Calculated properties

- Hf2CS (R3m): GGA-PBEsol (remark: without LO-TO splitting) highest optical phonon frequency at Γ 604 1/cm
- BaSr2O3 (P-3m1): HLE16 (remark: doubtful) hole effective mass mh* harmonically averaged over directions 1.528 m0
- CaC2-type SrC₂, (001) in-plane biaxial strain of -4.5%, no out-of-plane cell relaxation: SCAN0 calculated Eg^dir 4.444 eV
- tetragonal SnIn₂Ag₂Sb (P4̄m2): r2SCAN meta-GGA electronic DOS in a window of about ±0.2 eV centered on the Fermi energy 0.361 states/eV per atom, direction-averaged Drude plasma frequency 6.399 eV, in-plane Drude plasma frequency 6.427 eV, intraband plasma energy for polarisation parallel to the c axis 6.344 eV, orientationally averaged ρλ figure of merit 13.16 10⁻¹⁶ Ω m², basal-plane ρλ 13.01 10⁻¹⁶ Ω m²
- orthorhombic Sn₃CdRh₂ (Fmmm): GGA-PBEsol Debye temperature derived from elastic moduli 245.1 K
- Hg4Br3Cl3I2 (Fmm2): HSE06+D3(BJ) volume per atom 31.9 Å3/atom
- Ba2LiO3 (Immm): GGA-PBEsol Debye temperature derived from elastic moduli 229.8 K
- A15 W₃Si: RPA@PBEsol (remark: doubtful: it includes the strain energy of another functional's geometry) ΔEf -0.02 eV per atom
- trigonal PtO₂ (P3̄m1), lattice fixed to that of NiO₂: DD-PBE0 calculated bandgap 3.02 eV [experimental value: PtO2 (P-3m1): band gap = 1.8 eV (nanostructure, quoted from Jin et al.)]
- orthorhombic InScSe₂ (Amm2), lattice fixed to that of PrInSe₂: SevenNet-0 (machine-learned potential) (remark: without LO-TO splitting) highest optical phonon frequency at Γ 172 1/cm
- B11 TiAu (P4/nmm), +1.6% uniaxial strain along [001]: r2SCAN+SOC volume per atom 16.8 Å3/atom [experimental value: unstrained TiAu (Pm-3m): volume = 17.23 Å³/atom (diffraction)]
- monoclinic InNi₅ (C2/m): GGA-PBEsol aggregate compressional wave velocity VP 5.447 km s⁻¹, polycrystalline shear wave velocity 2.701 km s⁻¹, Debye temperature derived from elastic moduli 396.7 K
- tetragonal SnCu₂BeTe₄ (I4̄2m): GGA-PBEsol electronic DOS in a window of about ±0.4 eV centered on the Fermi energy 0.215 states/eV per atom
- monoclinic Sr₅BaS₂Se₄ (Cm): GGA-PBEsol compression modulus 47 GPa
- orthorhombic Pb₃SnSTeSe₂ (Pmm2), uniaxial strain ∥ [100]: +2%: r2SCAN meta-GGA (remark: without LO-TO splitting) highest optical phonon frequency at Γ 199 1/cm
- rhombohedral SrBaI₃Cl (R3m): HSE06 hybrid DFT (remark: doubtful: the cell and its end members may not have kept one structure) energy of mixing ΔE_mix (reference states: BaSrCl₄ and BaSrI₄, both in space group R3̄m) 52.24 meV per atom